According to PBE+U, monoclinic Na2AgFeO3 (P21/c, no. 14) has an average volume per atom of 15.1 Å³ per atom.
At the SevenNet-l3i5 (machine-learned potential) level, Zn2InScO5 (P63/mmc) shows an average volume per atom of 13.0 Å³ per atom.
At the MACE-MPA-0 (machine-learned potential) level, rhombohedral RuPdSi4 (R-3m, no. 166) (+1% equibiaxial strain in (0001)) (remark: doubtful: it relaxed to a cell whose proportions differ from the given one's by over 8%) shows an average volume per atom of 15.9 Å³ per atom.
According to r²SCAN, AlB2-type TiB2 has an average volume per atom of 8.5 Å³ per atom. In the lab, it shows a volume of 8.59 Å³/atom (diffraction).
According to GGA-PBEsol, TaVSe5 (I4mm) (at 4 GPa) has an average volume per atom of 32.8 Å³ per atom.
According to GGA-PBEsol, orthorhombic Y3GeN3O2 (Fmm2, no. 42) (+1.5% equibiaxial strain in (001)) has an average volume per atom of 12.6 Å³ per atom.
At the EAM (force field) level, B2 TaMo shows an average volume per atom of 16.7 Å³ per atom.
According to GGA-PBEsol, orthorhombic BiGaTe2H2 (Pmm2, no. 25) has an average volume per atom of 20.9 Å³ per atom.
According to SevenNet-0 (machine-learned potential), tetragonal Mn6FeNi7 (P4/mmm, no. 123) (-4.5% equibiaxial strain in (001)) has an average volume per atom of 12.0 Å³ per atom.
At the PBE+D3(BJ) level, In3Al4P3As4 (R3m) shows an average volume per atom of 24.2 Å³ per atom.
According to LDA, CoPdSi2 (P21) has an average volume per atom of 11.9 Å³ per atom.
According to GGA-PBEsol, GaAl4P4As (R3m) (at 4 GPa) has an average volume per atom of 20.0 Å³ per atom.
According to GGA-PBE, orthorhombic BaPbTi2O6 (Pmm2, no. 25) (+0.8% equibiaxial strain in (010)) (remark: doubtful: it relaxed to a cell whose proportions differ from the given one's by over 8%) has an average volume per atom of 14.1 Å³ per atom.
At the PBE+D3(BJ) level, hexagonal SbVSe4 (P-6m2, no. 187) (-1% equibiaxial strain in (0001)) shows an average volume per atom of 22.0 Å³ per atom.
At the rev-vdW-DF2 level, PtWSe4 (P2/m) (at 4 GPa) shows an average volume per atom of 20.1 Å³ per atom.
At the GGA-PBEsol level, ScB2N3 (Cmc21) shows an average volume per atom of 7.9 Å³ per atom.
At the rev-vdW-DF2 level, orthorhombic SnMgO2 (Cmc21, no. 36) (P = 1 GPa) shows an average volume per atom of 13.6 Å³ per atom.
According to GGA-PBEsol, orthorhombic RbNbS3 (Amm2, no. 38) has an average volume per atom of 23.5 Å³ per atom.
At the PET-OMAD-S (machine-learned potential) level, tetragonal LiNaBr2 (P4/mmm, no. 123) shows an average volume per atom of 22.8 Å³ per atom.
At the PET-OMat-S+D3(BJ) (machine-learned potential) level, orthorhombic Cd3SeTe2 (Imm2, no. 44) (+1.5% equibiaxial strain in (001)) shows an average volume per atom of 32.8 Å³ per atom.
According to PET-OMAD-S (machine-learned potential), trigonal Ta2W3C2N3 (P3m1, no. 156) (+1% equibiaxial strain in (0001)) has an average volume per atom of 10.6 Å³ per atom.
At the PBE+D3(BJ) level, ZrReS4 (P-6m2) shows an average volume per atom of 19.4 Å³ per atom.
At the MACE-MPA-0 (machine-learned potential) level, Nb8AsP7 (C2) (+1.5% uniaxial strain along [100]) shows an average volume per atom of 15.9 Å³ per atom.
According to GGA-PBE, orthorhombic AuTe2I (Pmma, no. 51) has an average volume per atom of 32.5 Å³ per atom. When it is measured, the volume is 30.24 Å³/atom (diffraction).
According to r²SCAN, L12 Pd3Fe (Pm-3m) has an average volume per atom of 14.4 Å³ per atom.
At the GGA-PBEsol level, orthorhombic SnSi3O8 (Immm, no. 71) shows an average volume per atom of 8.9 Å³ per atom.
According to r²SCAN, SrTaNb2O6 (Amm2) has an average volume per atom of 12.7 Å³ per atom.
At the r²SCAN level, orthorhombic Mg2La (Immm, no. 71) shows an average volume per atom of 27.8 Å³ per atom. When Mg2La (Fd-3m) is measured, the volume is 28.27 Å³/atom (diffraction).
According to vdW-DF-cx, monoclinic TaMoTe4 (Pm, no. 6) has an average volume per atom of 25.5 Å³ per atom.
According to PBEsol+D3, NaCl-type SrSe has an average volume per atom of 29.3 Å³ per atom. Experimentally, SrSe (Fm-3m) has a volume of 30.23 Å³/atom (diffraction).
According to PET-OMAD-S (machine-learned potential), Na2Mg2CTe (Pmm2) has an average volume per atom of 23.9 Å³ per atom.
According to MEAM (force field), monoclinic PtNi3 (C2/m, no. 12) has an average volume per atom of 12.0 Å³ per atom.